Computed values

- NaBa2RuO6, (110) film, about 12 Å thick: PBEsol density of states within about 0.2 eV of the Fermi level 0.528 states/eV per atom, spin polarisation near the Fermi level 56.99 %, largest spin moment on one atom 0.482 μB
- ordered InTe0.5S0.5 (Ima2): PET-MAD-S 1.6 (machine-learned potential) highest zone-centre vibration of the computed cell 297.7 cm⁻¹
- Co2YZn (11-20) (R3m), d_slab = 4.0 Å: r2SCAN (remark: doubtful: it includes the strain energy of another functional's geometry) surface energy 1.71 J/m²
- CuLuO2 (11-20) (R-3m), d_slab = 5.1 Å: r2SCAN surface energy 1.31 J/m²
- HfMg2Sc3 (P4/mmm), neutral Mg vacancy, relative to the pure elements, supercell of 24 atoms: PET-MAD-S 1.6 (machine-learned potential) formation energy 1.54 eV
- AlCrLa3S7 (P63): WC largest spin moment on one atom 3.435 μB
- AlBBaF2O3 (P-62c): SCAN0 calculated widest gap near the Fermi level 9.462 eV, calculated gap between filled and empty levels 9.462 eV [measured: optical gap 7.52 eV (UV absorption edge)]
- InIr4Sc5 (110) (P4/mmm), d_slab = 4.4 Å: HSE06 work function 3.76 eV
- La4As2TeS (Imma), neutral Te vacancy, 32-atom cell, from the pure elements: SevenNet-0 (machine-learned potential) formation energy 3.62 eV
- FeMo4Nb5 (P4/mmm): PBEsol bulk modulus 227 GPa
- RuSeSn (P21/c): PET-OMAD-S (machine-learned potential) (remark: without LO-TO splitting) highest zone-center phonon frequency 286 cm⁻¹
- ZrTiPd14 (P4/mmm), neutral Pd vacancy (site 3 of 5), 32-atom cell, from the pure elements: PBEsol formation energy 1.87 eV
- AlBNP (P3m1): PET-OMat-S+D3(BJ) (machine-learned potential) volume 11.3 Å³ per atom
- Bi3GeO7 (C2221): r2SCAN density of states within about 0.4 eV of the Fermi level 0.273 states/eV per atom
- Ag2Mg6Pt (10-10) (P-3m1), d_slab = 16.2 Å: HISS (remark: doubtful: the cells may differ in a second way, such as a distortion that only some of them made, so their differences needn't come from the stated change) work function 3.62 eV
- chalcopyrite AlCuS2, vanadium at the Al position, substitution level 1/8: r2SCAN0 calculated widest gap near the Fermi level 3.241 eV, calculated gap between filled and empty levels 3.241 eV, net spin moment of the cell 2 μB, largest spin moment on one atom 1.842 μB [measured: undoped AlCuS2 (chalcopyrite, I-42d): band gap 3.5 eV (direct)]
- Mo5TaW4 (101) (P4/mmm), d_slab = 6.2 Å: HSE06 (remark: doubtful: it includes the strain energy of another functional's geometry) surface energy 3.95 J/m²
- TaIrSi (Pnma), neutral C interstitial, 24-atom cell, from the pure elements: HSE06 (remark: doubtful: it includes the strain energy of another functional's geometry) formation energy 2.14 eV
- Ag4Zn3 (Cmmm), neutral Ag vacancy (15-fold site), 28-site supercell: r2SCAN+D4 density of states within about 0.4 eV of the Fermi level 0.308 states/eV per atom
- CuFePd2 (110) (P4/mmm), d_slab = 7.7 Å: PBEsol net magnetic moment 0.91 μB per atom
- Ba3Fe2O9Sr (P-3m1), neutral Fe vacancy, relative to the pure elements, supercell of 45 atoms: r2SCAN (remark: not the ground state; doubtful) formation energy 9.23 eV
- MoTaW4 (10-10) (P-3m1), d_slab = 11.7 Å: r2SCAN surface energy 3.73 J/m²
- Co3FeSc4 (100) (I4/mmm), d_slab = 10.8 Å: HISS work function 4.15 eV
- AlGa5N3Sb3 (Cm): MACE-MPA-0 (machine-learned potential) volume 19.0 Å³ per atom